Simulation summary

MnHg₂RbBr₈ (P1̄) | hybrid DFT (HSE06) | calculated Eg^dir 1.37 eV | calculated band-gap energy (incl. SOC) 1.17 eV
C₁₀H₁₀N₂O₇S₂Zn₂ (C2/c) | hybrid DFT (HSE06) | calculated Eg^dir 3.58 eV | calculated band-gap energy (incl. SOC) 3.33 eV
Zn3TeS2 (Cc) | GW (G0W0 from r2SCAN) | calculated Eg^dir 2.89 eV | Z factor at the valence band edge 0.78 | renormalisation factor Z at the conduction-band minimum 0.81 | calculated band-gap energy (incl. SOC) 2.79 eV | calculated min. direct gap (incl. SOC) 2.79 eV
BiCaRbBr₆ (P312) | hybrid DFT (HSE06) | calculated Eg^dir 4.35 eV | calculated band-gap energy (incl. SOC) 3.20 eV | calculated min. direct gap (incl. SOC) 3.20 eV
CoThSb (F4̄3m) | hybrid DFT (HSE06) | calculated Eg^dir 1.80 eV | calculated band-gap energy (incl. SOC) 1.05 eV | calculated min. direct gap (incl. SOC) 1.47 eV
NaBaUCl6 (P-31c) | hybrid DFT (HSE06) | calculated Eg^dir 3.35 eV
YF₃ (P3̄c1) | GW (G0W0 from r2SCAN) | calculated Eg^dir 12.07 eV | Z factor at the valence band edge 0.80 | renormalisation factor Z at the conduction-band minimum 0.86 | calculated band-gap energy (incl. SOC) 12.06 eV | calculated min. direct gap (incl. SOC) 12.06 eV
RhY₆Br₁₀ (P1̄) | hybrid DFT (HSE06) | calculated Eg^dir 0.58 eV
Sn₂Ru₃Ta₂ (R3m) | GW (G0W0 from r2SCAN) | calculated Eg^dir 1.25 eV | Z factor at the valence band edge 0.77 | renormalisation factor Z at the conduction-band minimum 0.77 | calculated band-gap energy (incl. SOC) 0.56 eV | calculated min. direct gap (incl. SOC) 1.16 eV
PaLi₂Rb₂Te₄ (C2/m) | hybrid DFT (HSE06) | calculated Eg^dir 2.17 eV
TlV2SbO8 (Pnma) | DFT (r2SCAN) | calculated Eg^dir 3.34 eV | calculated band-gap energy (incl. SOC) 3.34 eV
Hg3HfSe2F6 (P-3m1) | hybrid DFT (HSE06) | calculated Eg^dir 4.83 eV | calculated band-gap energy (incl. SOC) 4.46 eV | calculated min. direct gap (incl. SOC) 4.85 eV
V2O3F3 (P1) | r2SCAN+U | calculated Eg^dir 1.41 eV
monoclinic GdAl₃B₄O₁₂ (C2) | hybrid DFT (HSE06) | calculated Eg^dir 7.10 eV [experiment: GdAl3B4O12 (R32): optical gap = 7.08 eV (UV transmission cut-off edge)]
W₂CuYO₈ (P2/c) | hybrid DFT (HSE06) | calculated Eg^dir 2.33 eV | calculated band-gap energy (incl. SOC) 2.10 eV | calculated min. direct gap (incl. SOC) 2.28 eV
AlOsFeTa (F4̄3m) | hybrid DFT (HSE06) | calculated Eg^dir 1.49 eV | calculated band-gap energy (incl. SOC) 1.14 eV | calculated min. direct gap (incl. SOC) 1.45 eV
SnScCuTe₃ (Pnma) | hybrid DFT (HSE06) | calculated Eg^dir 1.34 eV | calculated band-gap energy (incl. SOC) 0.62 eV | calculated min. direct gap (incl. SOC) 1.12 eV
MoBa₃O₆ (C2/m) | GW (G0W0 from r2SCAN) | calculated Eg^dir 4.01 eV | Z factor at the valence band edge 0.73 | renormalisation factor Z at the conduction-band minimum 0.79 | calculated band-gap energy (incl. SOC) 3.60 eV | calculated min. direct gap (incl. SOC) 4.00 eV
ScNaSiS₄ (P2₁/m) | hybrid DFT (HSE06) | calculated Eg^dir 3.01 eV | calculated band-gap energy (incl. SOC) 2.94 eV
K2UCl5 (Pnma) | r2SCAN+U | calculated Eg^dir 2.39 eV | calculated band-gap energy (incl. SOC) 2.24 eV
C₁₇H₂₀O₂ (P1̄) | hybrid DFT (HSE06) | calculated Eg^dir 3.80 eV | calculated band-gap energy (incl. SOC) 3.80 eV
Be₂MgCs₂S₄ (C2/m) | hybrid DFT (HSE06) | calculated Eg^dir 3.81 eV | calculated band-gap energy (incl. SOC) 3.80 eV
BiMgF5 (Immm) | hybrid DFT (HSE06) | calculated Eg^dir 5.37 eV | calculated band-gap energy (incl. SOC) 4.32 eV | calculated min. direct gap (incl. SOC) 4.87 eV
VK₃Cl₆ (P2₁/c) | hybrid DFT (HSE06) | calculated Eg^dir 3.11 eV